Simulation summary

formula	symmetry	case	method	remark	result	observed
PbZrO₃	No. 38	-	PBE	-	V/N 15.0 A^3/atom	volume 14.36 Å³/atom (diffraction)
Al	Fm-3m	-	PBEsol	-	density of states within about 0.2 eV of the Fermi energy 0.384 states/eV per atom; average vF 14.90 10⁵ m/s	-
WMoS₂Se₂	No. 187	-2% uniaxial strain along [1-100]	PBE+D3(BJ)	doubtful	mean electronic dielectric constant ε∞ 13.06	-
LuScSi₂O₇	No. 5	-	HSEsol	-	calculated lowest direct band-gap energy E_dir 6.647 eV	-
Nb₂Pt₂S₄Te₃Se	-	two-dimensional structure	WC	-	density of states within about 0.2 eV of the Fermi energy 0.551 states/eV per atom	-
Sn₂GePb₇	No. 44	-	PET-OMat-S (machine-learned potential)	-	formation energy 0.24 eV per atom	-
AlGa₄As₅	No. 82	-	GFN1-xTB (tight binding)	-	lowest optical-branch frequency at the BZ center (negative for an imaginary mode) 72.96 cm⁻¹	-
Ca2TaO4	Cmce	-	PBEsol	-	formation energy -2.89 eV per atom	-